crystal  space group  system  functional  remark  result  experimental value
TiAgZn  P6̄m2  -  HSE  -  elastic Debye temperature 297.6 K  -
Nb₂Ge₃  I4/mmm  -  optPBE-vdW  -  formation energy -0.1 eV per atom  -
TiIrCu2  P4/mmm  -  SCAN  -  volume 13 Å³ per atom  -
Zr₃TeSe₅  P31m  -  GAM  -  calculated band gap 0.2 eV  -
C15 CaAl2  Fd-3m  -  GGA-PBEsol  -  resistivity at 300 K 10 μΩ cm  -
Ba2AuN  R3m  -  HSE  -  calculated band gap 1.4 eV  -
CdThF₆  Fm3̄m  on the lattice of CaThF6  HSE  -  lowest optical phonon at the zone centre (negative if imaginary) 51.54 cm⁻¹  -
orthorhombic SrCuO₂  -  +1.2% shear strain between [010] and [001]  BLYP  -  calculated band gap 0.0 eV  SrCuO2 (Cmcm): optical gap 1.42 eV (roughly, for light polarised along the Cu–O chains, at 300 K, by optical absorption and photoreflectance, on a single crystal)
MgCdHg2SeTe3  Cm  -  r²SCAN  -  mean distance from Cd to its 4 nearest neighbours 2.779 Å; mean distance from Hg to its 4 nearest neighbours 2.805 Å  -
Hg2CuTi-type Ti₂CoAl  -  -  TASK  doubtful  net magnetic moment 0.5 μB per atom  -
AlB2-type ZrB₂  -  -  r²SCAN  -  density of states within about 0.4 eV of the Fermi level 0.104 states/eV per atom; Drude plasma energy (mean over directions) 4.541 eV; Drude plasma energy (in the basal plane) 4.589 eV; Drude plasma energy (along c) 4.443 eV; resistivity times mean free path, ρλ (mean over directions) 23.00 10⁻¹⁶ Ω m²; resistivity times mean free path, ρλ (in the basal plane) 22.51 10⁻¹⁶ Ω m²  -
Y3TaN4  Cmmm  -  GGA-PBEsol  -  elastic Debye temperature 607.3 K  -
Ag3Si2  R-3m  -  r²SCAN  -  lowest optical phonon at the zone centre (negative if imaginary) 50.72 cm⁻¹  -
NiIr₂  P3̄m1  -  r²SCAN  -  net magnetic moment 0.2 μB per atom  -
chalcopyrite BeSnP₂  -  -  GGA-PBEsol  -  lowest optical phonon at the zone centre (negative if imaginary) 97.67 cm⁻¹; mean lattice thermal conductivity at 300 K 30.31 W/(m K); lattice thermal conductivity across the c axis at 300 K 31.38 W/(m K); lattice thermal conductivity along the c axis at 300 K 28.18 W/(m K); mean lattice thermal conductivity at 300 K with a single isotope of each element 34.96 W/(m K)  -
wolframite-type MgMoO4  P2/c  -2.4% biaxial strain in the (001) plane  r²SCAN  -  static dielectric constant 15  unstrained MgMoO4 (C2/m): static permittivity 7.07 (ceramic, at microwave frequency)